DFT results

Experiment gives unstrained BaO (NaCl type, Fm-3m) a smallest direct gap of 3.98 eV (single crystal, 2 K, direct gap at X point). Calculations on rock-salt BaO (Fm-3m) (+1.6% uniaxial strain along [001]) with HSE06 hybrid DFT yield a theoretical minimum direct band gap of 3.266 eV, an E(ε) − E(0) of 1.535 meV/atom and a uniaxial stress σ (positive in tension) of 1.413 GPa. With r2SCAN+D3(BJ), we obtain for monoclinic silicon arsenide (C2/m) (1.5 GPa) (remark: without LO-TO splitting) a highest phonon wavenumber at q = 0 (without LO–TO splitting) of 530 1/cm. With N12, we obtain for K2Be2PAs (P-6m2) a c13 of 7.54 GPa, a c33 of 72.68 GPa, a c44 of 20.85 GPa, a Voigt-Reuss-Hill Poisson ratio ν_VRH of 0.191, a longitudinal sound velocity vl (polycrystalline) of 5.913 km/s and a transverse wave speed cT in a polycrystalline solid of 3.653 km/s. With r2SCAN meta-GGA, we obtain for MgZn2Sc2O6 (R3m) a hole conductivity effective mass (directional harmonic mean) of 1.035 m_e. With AM05, we obtain for K2CaCdSb2 (P-4m2) a c33 of 32.74 GPa, a c44 of 9.26 GPa, a Voigt-Reuss-Hill Poisson ratio ν_VRH of 0.252, a longitudinal sound velocity vl (polycrystalline) of 3.151 km/s, a transverse wave speed cT in a polycrystalline solid of 1.814 km/s and a θD^el of 184.6 K. Calculations on CsClF2 (Pnnm) with r2SCAN meta-GGA yield a ΔHf of -1.84 eV/atom. With r2SCAN meta-GGA, we obtain for Cu2HgO4 (I41/amd) an electron effective mass of 1.38 m_e. With DFT (PBEsol), we obtain for NaLiCdO2 (P3m1) (-1.5% biaxial strain parallel to (11-20)) (remark: without LO-TO splitting) a highest phonon wavenumber at q = 0 (without LO–TO splitting) of 495 1/cm. Calculations on Mg4ZnCdS6 (C2/m) with DFT (PBEsol) (remark: without LO-TO splitting) yield a highest phonon wavenumber at q = 0 (without LO–TO splitting) of 372 1/cm. With rSCAN, we obtain for AlB3P3As (Pm) an electron effective mass of 0.35 m_e. Calculations on Zr3GaN (Cmcm) with vdW-DF-cx yield a DOS near EF (about ±0.4 eV) of 0.610 states/eV per atom. Calculations on Ge3Te4 (R-3m) with rVV10 yield a cell volume per atom of 29.3 Å3/atom. Measurements on MoNi3 (Pmmn) find a volume of 11.90 Å³/atom (diffraction). Calculations on MoNi3 (Pm-3n) with HSE06 hybrid DFT yield a cell volume per atom of 11.6 Å3/atom. Calculations on AuCuAl2Te4 (I-42m) with PET-OMAD-S+D3(BJ) (machine-learned potential) yield a lowest optical phonon frequency at Γ (imaginary shown as negative) of 19.21 1/cm. Calculations on BeHg2O3 (Imm2) with MACE-MPA-0+D3(BJ) (machine-learned potential) yield a lowest optical phonon frequency at Γ (imaginary shown as negative) of 27.66 1/cm. With MS0, we obtain for SrH4O2BrCl (Cm) a ΔHf of -1.53 eV/atom.